Simulation summary

Compound, Symmetry, Case, Method, Remark, VBM depth below vacuum [eV], experimental value
HfPtSSe3, Cm, "two-dimensional crystal, 4 monolayers", PBE+D3(BJ), doubtful, 5.1, -
MnHgTe2(11-20) surface, R3m, 4.5 Å thin film, PBE, not the ground state, 4.4, -
sylvite (KCl), -, "(001) surface, 9.4 Å thin film", PBE, -, 6.1, KCl (Fm-3m): ionisation energy 8.6 eV (slow-electron absorption)
CdZnTe2(11-20) surface, P3m1, 8.8 Å thin film, PBE, -, 5.4, -
orthorhombic MgGeN2, Pna21, "(010) surface, 9.9 Å film", PBEsol, -, 5.5, -
BaTlSiH(11-20) surface, P3m1, 11.3 Å thin film, PBEsol, -, 3.8, -
Ga5P3As2(11-20) surface, R3m, 7.8 Å thin film, LDA, -, 5.3, -
Sb4S3Te3, -, two-dimensional crystal, SCAN, -, 5.4, -
Ge3SSeTe, P3m1, "(11-20) surface, 9.9 Å film", LDA, -, 4.9, -
thortveitite-type Mg2As2O7, C2/m, "(110) surface, 10.4 Å film", PBE, -, 7.6, -
Sb4SeTe5, C2/m, "(010) surface, 4.2 Å film", WC, -, 4.8, -
Sc3AlN4(010) surface, C2/m, 4.6 Å thin film, PBEsol, -, 3.6, -